When Au (R-3m) is calculated with DFT (r2SCAN), the DOS at E$_F$ with SOC is 0.28 per eV per atom.

We ran DFT (r2SCAN) on orthorhombic Mg$_2$Pd$_5$Te (Pbam, no. 55) and found that its average Bader charge of Mg is 1.61 e, its average Bader charge of Pd is -0.64 e and its average Bader charge of Te is -0.01 e.

When trigonal AlVWO$_6$ (P$\bar{3}$1c, no. 163) is calculated with r2SCAN+U, the number of electrons in occupied 2p states per O atom is 5.0 and the oxygen 2p band centre (filled states only, valence band top at zero) is -3.93 eV.

We ran DFT (r2SCAN) on monoclinic Co$_4$Au$_2$Si$_7$ (C2/m, no. 12) and found that its mean Co Bader volume is 12.6 Å3, its mean Au Bader volume is 20.2 Å3 and its mean Si Bader volume is 12.2 Å3.

When monoclinic NaTbSiS$_4$ (P2$_1$/m, no. 11) is calculated with DFT (r2SCAN), the m$_e$* along b is 0.63 m_e, the m$_e$* (6° from [100]) is 0.82 m_e and the effective electron mass at 6° to the ab-plane normal is 7.2 m_e.

Experiment gives CrSb2 (I4/mcm) a saturation moment per atom of 0.4 μB (saturation moment). When CrSb2 (Pnnm) is calculated with DFT (r2SCAN), the magnetization M is 0.00 μB per atom.

When hexagonal SrIn$_2$P$_2$ (P6$_3$/mmc, no. 194) is calculated with r2SCAN+rVV10, the shear modulus μ is 38.3 GPa, the modulus of elasticity in tension is 94.4 GPa, the Poisson's ratio ν is 0.23, the mass density is 4.83 g/cm3, the hydrostatic bulk modulus is 59.1 GPa and the universal anisotropy is 0.03.

When orthorhombic CaGa$_2$Te$_4$ (Cccm, no. 66) is calculated with r2SCAN+rVV10 shifted to the HSE06 gap, the refractive index n along [100] at λ = 589 nm is 3.84, the RI at 589 nm (along b) is 3.41 and the n (E ∥ c, λ = 589 nm) is 3.43.

We ran r2SCAN+rVV10 on rhombohedral NaBiSe$_2$ (R$\bar{3}$m, no. 166) and found that its n-type DOS effective mass is 0.28 m_e, its effective density of states for electrons at T = 300 K is 3.8e+18 cm^-3, its energy difference between the first and second conduction bands is 1.22 eV, its m$_h$* is 1.0 m_e, its m*$_{DOS}$,h is 6.3 m_e and its hole effective density of states (Nv) at 300 K is 3.9e+20 cm^-3.

We ran DFT (r2SCAN) on orthorhombic Cu$_2$Ag$_2$Au$_7$ (Imm2, no. 44) and found that its Fermi-level DOS projected onto Cu 3d orbitals (per eV per Cu atom) is 0.10, its Fermi-level DOS projected onto Ag 4d orbitals (per eV per Ag atom) is 0.049 and its Fermi-level DOS projected onto Au 5d orbitals (per eV per Au atom) is 0.074.

When orthorhombic zirconium monoboride (Pnma, no. 62) is calculated with DFT (r2SCAN) (remark: metallic, and in good metals electrons carry most of the heat), the B/G ratio is 1.22, the longitudinal wave velocity is 7.70 km s⁻¹, the sound velocity v$_T$ (shear mode) is 4.81 km s⁻¹, the Debye sound velocity v$_D$ is 5.30 km s⁻¹, the θ$_D$ is 661 K and the κ$_{min}$ is 1.7 W/mK.

When tetragonal Mg$_4$NbPt$_5$ (P4/mmm, no. 123) is calculated with DFT (r2SCAN), the E$_{form}$ is -0.86 eV/atom.